DFT results

We ran GGA-PBEsol on tetragonal TiTa3Co8 in No. 115 and found that its theoretical density is 12.08 g/cm³, its average distance from each atom to its closest neighbor is 2.472 Å, its lattice constant a is 4.691 Å, its cell parameter along the c axis is 6.635 Å and its avg. NN distance at the Ta site (16 neighbors) is 2.783 Å.
When NaLaZr2O6 in I-42m is calculated with GGA-PBE, the theoretical density is 5.301 g/cm³, the average distance from each atom to its closest neighbor is 2.195 Å, the lattice constant a is 5.735 Å, the cell parameter along the c axis is 8.389 Å and the shortest Zr nearest-neighbor distance is 2.097 Å.
We ran GGA-PBE on hexagonal ordered Pt2Ge0.5Si0.5 in No. 187 and found that its theoretical density is 15.64 g/cm³, its average distance from each atom to its closest neighbor is 2.548 Å, its lattice constant a is 4.157 Å, its cell parameter along the c axis is 6.251 Å and its mean first-shell distance at the Pt site is 2.850 Å.
When hexagonal MoCu5 in No. 182 is calculated with r2SCAN meta-GGA, the theoretical density is 9.278 g/cm³, the average distance from each atom to its closest neighbor is 2.563 Å, the lattice constant a is 4.471 Å, the cell parameter along the c axis is 8.552 Å and the avg. NN distance at the Mo site (12 neighbors) is 2.597 Å.
When tetragonal La2Ag2Ge3O10 in No. 139 is calculated with DFT-LDA, the theoretical density is 7.319 g/cm³, the average distance from each atom to its closest neighbor is 1.957 Å, the lattice constant a is 3.630 Å, the cell parameter along the c axis is 30.00 Å and the mean first-shell distance at the Ge site is 1.854 Å.
We ran PBE+D3(BJ) on tetragonal KBiO2 in No. 99 and found that its theoretical density is 6.617 g/cm³, its average distance from each atom to its closest neighbor is 2.333 Å, its lattice constant a is 4.260 Å and its avg. NN distance at the K site (4 neighbors) is 2.643 Å.
Experiment gives CuScO2 (P63/mmc) a = 3.223, c = 11.413 Å. When 2H-CuScO2 in P63/mmc is calculated with GGA-PBEsol, the theoretical density is 4.626 g/cm³, the average distance from each atom to its closest neighbor is 1.890 Å, the lattice constant a is 3.208 Å, the cell parameter along the c axis is 11.32 Å and the avg. NN distance at the Sc site (6 neighbors) is 2.111 Å.
We ran GGA-PBEsol on orthorhombic VNbO4 in No. 65 and found that its theoretical density is 5.342 g/cm³, its average distance from each atom to its closest neighbor is 1.971 Å, its lattice constant a is 6.568 Å, its b-axis length is 6.660 Å, its cell parameter along the c axis is 2.954 Å and its shortest V nearest-neighbor distance is 1.962 Å.
As measured, MnAlF5 (Ama2) has a density of 3.52 g/cm³ (pycnometry). We ran GGA-PBEsol on orthorhombic MnAlF5 in No. 71 and found that its theoretical density is 3.455 g/cm³, its average distance from each atom to its closest neighbor is 1.828 Å, its lattice constant a is 3.595 Å, its b-axis length is 6.266 Å, its cell parameter along the c axis is 7.550 Å and its avg. NN distance at the Mn site (2 neighbors) is 1.990 Å.
When trigonal AlBP2 in No. 156 is calculated with GGA-PBE, the theoretical density is 2.568 g/cm³, the average distance from each atom to its closest neighbor is 2.093 Å, the lattice constant a is 3.519 Å, the cell parameter along the c axis is 6.015 Å and the mean first-shell distance at the P site is 2.150 Å.
When Mn3FeCo12 in P4/mmm is calculated with DFT-LDA, the theoretical density is 9.861 g/cm³, the average distance from each atom to its closest neighbor is 2.389 Å, the lattice constant a is 3.393 Å, the cell parameter along the c axis is 13.57 Å and the avg. NN distance at the Co site (12 neighbors) is 2.399 Å.
We ran GGA-PBEsol on orthorhombic Ca2NiH4 in No. 65 and found that its theoretical density is 2.837 g/cm³, its average distance from each atom to its closest neighbor is 1.824 Å, its lattice constant a is 6.848 Å, its b-axis length is 7.004 Å, its cell parameter along the c axis is 6.975 Å and its avg. NN distance at the Ca site (8 neighbors) is 2.454 Å.
As measured, BP (cubic, F-43m) has a density of 2.97 g/cm³. When hexagonal boron phosphide (BP) in No. 187 is calculated with rev-vdW-DF2, the theoretical density is 2.171 g/cm³, the average distance from each atom to its closest neighbor is 1.853 Å, the lattice constant a is 3.210 Å, the cell parameter along the c axis is 7.164 Å and the shortest B nearest-neighbor distance is 1.853 Å.
We ran GGA-PBE on monoclinic InAl2As2Sb in No. 8 and found that its theoretical density is 4.439 g/cm³, its average distance from each atom to its closest neighbor is 2.545 Å, its lattice constant a is 14.09 Å, its b-axis length is 4.271 Å, its cell parameter along the c axis is 6.044 Å and its lattice parameter β (conventional cell) is 115.1 deg.
When orthorhombic LuYAl2O6 in No. 51 (ordered Pmma structure with 67% unlike-atom pairs) is calculated with GGA-PBE, the theoretical density is 6.744 g/cm³, the average distance from each atom to its closest neighbor is 1.960 Å, the lattice constant a is 7.477 Å, the b-axis length is 5.219 Å and the cell parameter along the c axis is 5.223 Å.
We ran GGA-PBE on trigonal MgZn2S3 in No. 156 and found that its theoretical density is 3.292 g/cm³, its average distance from each atom to its closest neighbor is 2.371 Å, its lattice constant a is 3.906 Å, its cell parameter along the c axis is 9.593 Å and its avg. NN distance at the S site (4 neighbors) is 2.394 Å.
In the lab, Cs2AgSbBr6 (Fm-3m) shows a = 11.158 Å (single crystal, single-crystal X-ray diffraction). We ran GGA-PBE on double perovskite cesium silver antimony bromide in No. 225 and found that its theoretical density is 4.402 g/cm³, its average distance from each atom to its closest neighbor is 3.070 Å, its lattice constant a is 11.37 Å and its avg. NN distance at the Sb site (6 neighbors) is 2.828 Å.
When rhombohedral ordered Sn0.5Ge0.5Te in No. 166 is calculated with GGA-PBE, the theoretical density is 6.235 g/cm³, the average distance from each atom to its closest neighbor is 3.062 Å, the lattice constant a is 4.375 Å, the cell parameter along the c axis is 21.52 Å and the avg. NN distance at the Te site (6 neighbors) is 3.100 Å.
When hexagonal NbSiC2 in No. 186 is calculated with DFT-LDA, the theoretical density is 5.051 g/cm³, the average distance from each atom to its closest neighbor is 1.941 Å, the lattice constant a is 3.163 Å, the cell parameter along the c axis is 11.01 Å and the avg. NN distance at the Nb site (4 neighbors) is 2.062 Å.
We ran GGA-PBEsol on Na2PtH6 in Fm-3m (+3% biaxial strain in the (001) plane) and found that its theoretical density is 4.166 g/cm³, its average distance from each atom to its closest neighbor is 1.853 Å, its minimum first-shell distance around H is 1.645 Å, its longest H–neighbour distance in the first coordination sphere is 1.645 Å and its out-of-plane strain normal to (001) is -1.995 %.
When Ge2ZrTiO6 in P4/mmm is calculated with GGA-PBEsol, the theoretical density is 5.019 g/cm³, the average distance from each atom to its closest neighbor is 2.095 Å, the lattice constant a is 3.993 Å, the cell parameter along the c axis is 7.893 Å and the avg. NN distance at the Ge site (12 neighbors) is 2.815 Å.
When cubic ordered MgTe0.25Se0.75 in No. 215 is calculated with GGA-PBEsol, the theoretical density is 3.443 g/cm³, the average distance from each atom to its closest neighbor is 2.608 Å, the lattice constant a is 6.062 Å and the avg. NN distance at the Mg site (4 neighbors) is 2.626 Å.
When Zr2VSe3Te3 in P3m1 is calculated with PBE+D3(BJ), the theoretical density is 6.418 g/cm³, the average distance from each atom to its closest neighbor is 2.684 Å, the lattice constant a is 3.695 Å, the cell parameter along the c axis is 18.67 Å and the avg. NN distance at the Zr site (6 neighbors) is 2.770 Å.
In the lab, NbS2 (P-3m1) shows a = 3.42, c = 5.938 Å (film, 293 K, synchrotron powder XRD). In the lab, NbS2 (phase not stated) shows a density of 4.4 g/cm³. When trigonal niobium disulphide (NbS2) in No. 164 is calculated with PBE+D3(BJ), the theoretical density is 4.771 g/cm³, the average distance from each atom to its closest neighbor is 2.467 Å, the lattice constant a is 3.318 Å, the cell parameter along the c axis is 5.732 Å and the avg. NN distance at the Nb site (6 neighbors) is 2.467 Å.
When tetragonal BaSrHfSnO6 in No. 129 is calculated with GGA-PBEsol, the theoretical density is 7.382 g/cm³, the average distance from each atom to its closest neighbor is 2.218 Å, the lattice constant a is 5.830 Å, the cell parameter along the c axis is 8.183 Å and the avg. NN distance at the Sn site (6 neighbors) is 2.052 Å.
When tetragonal PtHf in No. 123 is calculated with GGA-PBEsol, the theoretical density is 17.62 g/cm³, the average distance from each atom to its closest neighbor is 2.860 Å, the lattice constant a is 3.491 Å, the cell parameter along the c axis is 2.889 Å and the avg. NN distance at the Hf site (10 neighbors) is 2.866 Å.
We ran GGA-PBEsol on tetragonal ScYAl2O6 in No. 121 and found that its theoretical density is 4.885 g/cm³, its average distance from each atom to its closest neighbor is 1.935 Å, its lattice constant a is 5.142 Å, its cell parameter along the c axis is 7.297 Å and its avg. NN distance at the Sc site (12 neighbors) is 2.585 Å.
When trigonal GeGaSb3Te7 in No. 156 is calculated with rev-vdW-DF2, the theoretical density is 6.375 g/cm³, the average distance from each atom to its closest neighbor is 2.974 Å, the lattice constant a is 4.245 Å, the cell parameter along the c axis is 23.38 Å and the avg. NN distance at the Ga site (6 neighbors) is 2.933 Å.
We ran GGA-PBE on orthorhombic FePtMnNi in No. 47 and found that its theoretical density is 11.54 g/cm³, its average distance from each atom to its closest neighbor is 2.632 Å, its lattice constant a is 3.661 Å, its b-axis length is 3.782 Å, its cell parameter along the c axis is 3.788 Å and its avg. NN distance at the Mn site (12 neighbors) is 2.647 Å.
When tetragonal Pb4CI4 in No. 139 is calculated with r2SCAN meta-GGA, the theoretical density is 7.769 g/cm³, the average distance from each atom to its closest neighbor is 3.008 Å, the lattice constant a is 5.576 Å, the cell parameter along the c axis is 18.54 Å and the mean first-shell distance at the Pb site is 2.729 Å.
We ran GGA-PBEsol on orthorhombic PdCdSi in No. 69 and found that its theoretical density is 8.196 g/cm³, its average distance from each atom to its closest neighbor is 2.644 Å, its lattice constant a is 5.470 Å, its b-axis length is 7.935 Å, its cell parameter along the c axis is 9.221 Å and its avg. NN distance at the Pd site (10 neighbors) is 2.685 Å.
As measured, ZnTe (P63mc) has a = 4.31, c = 7.09 Å (hexagonal high-temperature form, high-temperature form, above 430 C). As measured, ZnTe (F-43m) has a density of 5.7 g/cm³ (300 K). We ran GGA-PBEsol on wurtzite zinc telluride in No. 186 and found that its theoretical density is 5.732 g/cm³, its average distance from each atom to its closest neighbor is 2.627 Å, its lattice constant a is 4.280 Å, its cell parameter along the c axis is 7.046 Å and its avg. NN distance at the Zn site (4 neighbors) is 2.628 Å.